First-principles data

Measurements on SrAl2O(BO3)2 (R-3c) find a volume of 13.76 Å³/atom (diffraction). r2SCAN+rVV10 gives SrAl2O(BO3)2 in R-3c a cell volume per atom of 13.8 Å^3/atom.